Calculated properties

Q: What does r2SCAN+D3(BJ) give for ScOI (C2/m)?
A: The average volume per atom is 22.3 Å³ per atom.

Task: estimate the PBEsol result for tetragonal Br₅ClCs₂Sn (I4mm, no. 107).
Answer: average volume per atom 34.5 Å³ per atom

Q: What does TM give for rhombohedral AlBN₂ (R3m, no. 160)?
A: The average volume per atom is 8.2 Å³ per atom.

Q: What does LDA give for HfGaAl (Imma)?
A: The average volume per atom is 16.0 Å³ per atom.

Q: What does BEEF-vdW give for orthorhombic Ge₃Si₆Sn (Imm2, no. 44) ((100) plane strained biaxially by -3%)?
A: The average volume per atom is 21.8 Å³ per atom.

Task: estimate the HSE06+D3 result for monoclinic Br₂S₂Zr (C2/m, no. 12) ((001) plane strained biaxially by +2%).
Answer: average volume per atom 28.0 Å³ per atom

Task: estimate the r2SCAN+SOC result for tetragonal potassium gold bromide (K₂AuBr₄) (P4/mmm, no. 123).
Answer: average volume per atom 34.3 Å³ per atom

Task: estimate the PET-OMAD-S (machine-learned potential) result for L11-ordered AuCu.
Answer: average volume per atom 14.5 Å³ per atom
In experiments on AuCu (P4/mmm), the volume is 14.39 Å³/atom (diffraction).

Task: estimate the r2SCAN result for cubic intermetallic HgTl (Pm-3m, no. 221).
Answer: average volume per atom 28.2 Å³ per atom
When it is measured, the volume is 25.64 Å³/atom (diffraction).

Task: estimate the CHGNet 0.3.0 (machine-learned potential) result for trigonal GeSi (P-3m1, no. 164).
Answer: average volume per atom 22.0 Å³ per atom

Task: estimate the r2SCAN+SOC result for tetragonal intermetallic TaZnAl (P4/nmm, no. 129).
Answer: average volume per atom 16.4 Å³ per atom

Q: What does PBEsol give for monoclinic tungsten molybdenum germanide (WMoGe₄) (C2/m, no. 12)?
A: The average volume per atom is 14.9 Å³ per atom.

Task: estimate the PBEsol result for tetragonal potassium sodium cadmium telluride (KNaCdTe₂) (I-4m2, no. 119).
Answer: average volume per atom 32.6 Å³ per atom

Task: estimate the r2SCAN result for trigonal AsNO (P3₂, no. 145).
Answer: average volume per atom 13.1 Å³ per atom

Q: What does r2SCAN give for MgZn4SSe4 (R3m) (at 3 GPa)?
A: The average volume per atom is 21.8 Å³ per atom.

Q: What does r2SCAN give for orthorhombic Br₂F₂KRb (Cmcm, no. 63) ((100) plane strained biaxially by -1.5%)?
A: The average volume per atom is 24.9 Å³ per atom.

Q: What does r2SCAN give for tetragonal cesium gold chloride (Cs₃AuCl₂) (I4/mmm, no. 139)?
A: The average volume per atom is 44.5 Å³ per atom.

Q: What does PBEsol give for trigonal AsB₃N₂ (P3m1, no. 156)?
A: The average volume per atom is 8.1 Å³ per atom.

Task: estimate the MACE-MPA-0 (machine-learned potential) result for orthorhombic hafnium zirconium titanium nitride (HfZr₂TiN₄) (Cmmm, no. 65).
Answer: average volume per atom 11.5 Å³ per atom

Q: What does r2SCAN give for tetragonal silver cobalt boride (AgCoB) (P4/nmm, no. 129)?
A: The average volume per atom is 11.4 Å³ per atom.

Q: What does r2SCAN give for tetragonal intermetallic LaAgMg₃In₂ (P-4m2, no. 115)?
A: The average volume per atom is 25.1 Å³ per atom.

Q: What does r2SCAN give for tetragonal GeSi₃Sn₂ (I-4m2, no. 119) ((001) plane strained biaxially by +3%)?
A: The average volume per atom is 26.1 Å³ per atom.

Q: What does PET-OMat-S+D3(BJ) (machine-learned potential) give for tetragonal Ca₂SSe (P4/mmm, no. 123) ((001) plane strained biaxially by +0.75%)?
A: The average volume per atom is 24.2 Å³ per atom.

Task: estimate the r2SCAN result for triclinic Al₂CaSeTe₃ (P1, no. 1).
Answer: average volume per atom 32.8 Å³ per atom